DFT results

crystal; symmetry; case; theory; remark; result; experiment
FeCoPdNi intermetallic; Pmmm; uniaxial strain ε = -3% along [100]; PBEsol; -; "distance from Fe to its farthest first-shell neighbor 2.604 Å; strain averaged over the two transverse directions 1.250 %"; -
ordered SnS0.5Se0.5; R-3m; -; PW91; -; volume 27 A^3/atom; -
ordered InP0.6As0.4; R3m; biaxial ε∥ = +1.2%, (0001) plane; PBE; -; calculated min. direct gap 0.245 eV; InP0.6As0.4 (alloy, F-43m): band gap 0.93 eV (film, 4 K, photoluminescence)
gadolinium sesquioxide; P-3m1; at the lattice parameters of La2O3; PBE; doubtful; lowest optical-branch frequency at the BZ center (negative for an imaginary mode) -48.48 1/cm; -
SnCSi6; R3m; -; PBE; doubtful; DOS within ~0.2 eV of EF 0.088 states/eV per atom; -
ordered K0.5Li0.5Te; P63/mmc; at 1.5 GPa; PBEsol; without LO-TO splitting; maximum zone-center phonon frequency (no LO-TO splitting) 203 1/cm; -
titanium orthosilicate; P2; uniaxial strain ε = -1.2% along [010]; SCAN; -; effective mass of electrons 1.83 m₀; -
SnSi5 (tin silicide); P3m1; -; GFN1-xTB (tight binding); -; "Voigt–Reuss–Hill shear modulus 35.62 GPa; E_VRH 92.47 GPa; single-crystal elastic constant C11 125.9 GPa; single-crystal elastic constant C12 51.19 GPa; single-crystal elastic constant C13 45.39 GPa; single-crystal elastic constant C33 152.3 GPa"; -
ZrSi4CGe4; R3m; -; PBEsol; -; volume 20 A^3/atom; -
tungsten(IV) sulfide; P63/mmc; biaxial ε∥ = +1%, (0001) plane; vdW-DF-cx; -; volume 18 A^3/atom; unstrained WS2 (P63/mmc): volume 17.68 Å³/atom (diffraction)
Ta2MoS8 (tantalum molybdenum sulfide); Cmmm; -; vdW-DF-cx; -; volume 25 A^3/atom; -
Ag2PdBr4 (silver palladium bromide); P4/mmm; -; r²SCAN; -; volume 26 A^3/atom; -
zirconium nitride fluoride; P42/mmc; -; revPBE; -; relative energy E_rel (reference: F-43m ordering) 276.3 meV per atom; -
MoRu2Co intermetallic; P4/mmm; -; PBEsol; -; "DOS within ~0.2 eV of EF 0.855 states/eV per atom; average Fermi velocity 4.027 10⁵ m/s"; -
K2PtSeS; Pmmm; biaxial ε∥ = -1.6%, (001) plane; PET-OMat-S (machine-learned potential); -; "E_strained − E_unstrained 4.072 meV per atom; direction-averaged in-plane stress σip (positive for tension) -1.570 GPa"; -
ordered Sn0.5Si0.5O2; F-43m; -; PBE+rVV10L; doubtful; directionally averaged hole effective mass (harmonic mean) 2.505 m₀; -
potassium metaniobate; P4mm; biaxial ε∥ = -2.4%, (001) plane; HSE06@PBE; -; calculated min. direct gap 4.539 eV; -
Zn4S3Se; P3m1; +1.5% biaxial strain in the (11-20) plane, other dimensions held; HSE06@PBE; -; calculated bandgap 2.5 eV; -
Ba2CaSn3O9 (barium calcium tin oxide); P-3m1; at the lattice parameters of Ba2CaTi3O9; PBEsol; doubtful; directionally averaged hole effective mass (harmonic mean) 1.007 m₀; -
Rb3CuO2 (rubidium copper oxide); P21/c; -; PET-MAD-S 1.6 (machine-learned potential); -; volume 24 A^3/atom; volume 23.79 Å³/atom (diffraction)
Hg2BiCl (mercury bismuth chloride); R3m; -; PW91; doubtful; average Fermi velocity 3.153 10⁵ m/s; -
indium triiodide; -; 2D form; rSCAN; doubtful: it includes the strain energy of another functional's geometry; formation energy -0.8 eV per atom; -
HfTaNbZrO8; Cmm2; uniaxial strain ε = +3% along [100]; PBE; -; volume 13 A^3/atom; -
Co4ZnPb intermetallic; P-6m2; -; optB88-vdW; doubtful: it includes the strain energy of another functional's geometry; formation energy 0.4 eV per atom; -
TiCrCSi; R3m; uniaxial strain ε = -3% along [0001]; MACE-MPA-0 (machine-learned potential); -; "E_strained − E_unstrained 8.361 meV per atom; uniaxial stress σ (positive in tension) -7.176 GPa"; -
InGaAl2O6 (indium gallium aluminum oxide); R3; -; LDA; doubtful: it includes the strain energy of another functional's geometry; formation energy -2.6 eV per atom; -
HfSi3C2Ge2; P3m1; -; rev-vdW-DF2; -; DOS within ~0.4 eV of EF 0.267 states/eV per atom; -
LaYAl2O6 (lanthanum yttrium aluminum oxide); I-42m; biaxial ε∥ = +1%, (100) plane; PBE0@PBE; -; calculated bandgap 6.1 eV; -
TiNbGe4 (titanium niobium germanide); Amm2; -; PBEsol+SOC; doubtful: it includes the strain energy of another functional's geometry; formation energy -0.4 eV per atom; -
In2Ga2SSe3; P3m1; -3% uniaxial strain along [11-20]; SevenNet-0+D3(BJ) (machine-learned potential); -; volume 26 A^3/atom; -
La2Fe15Co2 intermetallic; R-3m; -; PBE; -; volume 14 A^3/atom; -
alpha-GeTe; R3m; -2.4% biaxial strain in the (0001) plane; PBEsol; -; strain component in the direction normal to (0001) 2.317 %; -